DFT results

- Hg₂Zn₃S₂Te₃ in R3m, no. 160, uniaxial strain ε = +1.5% along [11̄00]: N12 cell volume per atom 27.3 Å^3/atom
- Pb in I4/mmm, no. 139: DFT (r2SCAN) cell volume per atom 31.1 Å^3/atom [experiment: Pb (Fm-3m): volume = 30.33 Å³/atom (diffraction)]
- Ag₃CuSe₂ in R32, no. 155: DFT-PBEsol cell volume per atom 20.3 Å^3/atom
- CsPbI₃ in Cmcm, no. 63: DFT (r2SCAN) cell volume per atom 47.0 Å^3/atom [experiment: CsPbI3 (Pnma): volume = 44.51 Å³/atom (295 K, diffraction)]
- ordered Ta₀.₅Nb₀.₅As in Imm2, no. 44, +2.4% biaxial strain parallel to (001): PET-OMat-S (machine-learned potential) cell volume per atom 18.2 Å^3/atom
- AuPd₂InSn₄ in P3̄m1, no. 164: MACE-MPA-0 (machine-learned potential) cell volume per atom 23.4 Å^3/atom
- Ba₄Mg₄AsP₃O₂ in Amm2, no. 38, -3% biaxial strain parallel to (010): hybrid DFT (HSE06) cell volume per atom 21.4 Å^3/atom
- ZrPdSi in Pnma, no. 62, +4.5% biaxial strain parallel to (001): r²SCAN+D3(BJ) cell volume per atom 17.1 Å^3/atom
- Be2HgZnTeSe3 in Cm, +1.6% biaxial strain in the (001) plane: DFT-PBEsol cell volume per atom 22.8 Å^3/atom
- ZrRuFeSn in F-43m: DFT (r2SCAN) cell volume per atom 15.9 Å^3/atom
- C₅H₁₀N₂S₂ in C2/c, no. 15: SevenNet-0+D3(BJ) (machine-learned potential) (remark: doubtful: it relaxed to a cell whose proportions differ from the given one's by over 8%) cell volume per atom 8.3 Å^3/atom [experiment: volume = 9.10 Å³/atom (120 K, diffraction)]
- Au₆In₂SnSb in Pmm2, no. 25: DFT (r2SCAN) cell volume per atom 22.2 Å^3/atom
- Hf₂FeIn in P4/mmm, no. 123: DFT (r2SCAN) (remark: doubtful: it relaxed to a cell whose proportions differ from the given one's by over 8%) cell volume per atom 18.8 Å^3/atom
- NiAs-type AlAs in P6₃/mmc, no. 194, uniaxial strain ε = -2% along [0001]: MACE-MPA-0 (machine-learned potential) cell volume per atom 18.4 Å^3/atom [experiment: unstrained AlAs (F-43m): volume = 22.67 Å³/atom (diffraction)]
- hexagonal Mn₅Ge₃ in P6₃/mcm, no. 193, -2.4% biaxial strain parallel to (0001): DFT-PBEsol cell volume per atom 12.5 Å^3/atom
- Li₂BaSnO₄ in I4̄2m, no. 121: rigid-ion Morse (force field) cell volume per atom 13.9 Å^3/atom
- CoPdPt₆Ni₆ in Cm, no. 8: DFT (r2SCAN) cell volume per atom 13.3 Å^3/atom
- FeNi₂ in P3̄m1, no. 164: BEEF-vdW cell volume per atom 11.3 Å^3/atom
- Mn₃Sn in P6₃/mmc, no. 194: DFT (r2SCAN) (remark: doubtful) cell volume per atom 16.5 Å^3/atom
- BaCrS₂ in P4/nmm, no. 129, parallel spins: WC cell volume per atom 23.3 Å^3/atom
- PtN₂O₂ in R3̄m, no. 166, uniaxial strain ε = +1.2% along [11̄00]: r²SCAN+D3(BJ) cell volume per atom 13.5 Å^3/atom
- Mn₃Si in Pm3̄n, no. 223, P = 4 GPa: SevenNet-0 (machine-learned potential) cell volume per atom 10.8 Å^3/atom [experiment: Mn3Si (Fm-3m) at ambient pressure: volume = 11.67 Å³/atom (diffraction)]
- HfPdAs in P-62m: DFT (r2SCAN) cell volume per atom 16.9 Å^3/atom
- WPt₄SSe₉ in P3m1, no. 156: r²SCAN+rVV10 cell volume per atom 21.5 Å^3/atom